Crystal, Symmetry, Case, Theory, Average volume per atom [Å3/atom], measured
O2RbSc, P63/mmc, -1% strain applied along the [1-100] axis, PET-OMAD-S (machine-learned potential), 14.3, unstrained O2RbSc (P63/mmc): volume 14.63 Å³/atom (diffraction)